Simulation summary

crystal  symmetry  case  functional  volume per atom [Å3/atom]  measured
Cs2KTiF6  Fm-3m  -0.75% biaxial strain in the (111) plane  r²SCAN  19  unstrained Cs2KTiF6 (Fm-3m): volume = 18.93 Å³/atom (diffraction)
CoZrHf2  Cmc21  uniaxial [100] strain of -1.6%  HSE  19  -
Ti2In2O7  C2/m  -  PBEsol+U  14  -
ZrPo  P63/mmc  -  r²SCAN+SOC  26  volume = 24.30 Å³/atom (diffraction)
C34H20F4O2  P-1  P = 4.5 GPa  rVV10  8  C34H20F4O2 (P-1) at ambient pressure: volume = 10.09 Å³/atom (93 K, diffraction)
PtCu5TaTi  Pmm2  -  r²SCAN  14  -
FeSr2BaO5  Immm  non-spin-polarized  r²SCAN  14  -
tungsten diarsenide  C2/m  -  DFT-LDA  16  -